Task: estimate the GFN1-xTB (tight binding) result for monoclinic ordered Ge$_{0.4}$Si$_{0.6}$ in C2/m, #12.
Answer: directionally averaged hole effective mass (harmonic mean) 0.209 m0

Experimentally, Ga2AlN3 (alloy, P63mc) has a band gap of 4.09 eV (film, photoluminescence peak).
Q: What does B3LYP give for trigonal Ga$_2$AlN$_3$ in P3m1, #156 (-1.5% uniaxial strain along [11-20])?
A: The theoretical min. direct gap is 4.257 eV.

Q: What does DFT (PBE) give for HfNbO4 in R-3m?
A: The mass per unit volume is 8.635 g/cm^3, the average distance from each atom to its closest neighbor is 2.180 Å, the lattice parameter a is 3.562 Å, the lattice constant c is 17.61 Å and the average Nb-site bond length (8 nearest neighbors) is 2.177 Å.

Q: What does r2SCAN+rVV10 give for cubic ZrCd$_3$ in Pm-3m, #221?
A: The elastic tensor component C$_{44}$ is 59.53 GPa, the Hill-averaged Poisson ratio is 0.329, the longitudinal sound velocity v$_l$ (polycrystalline) is 4.015 km/s, the polycrystalline transverse sound velocity is 2.027 km/s and the Debye temperature from elastic constants is 245.8 K.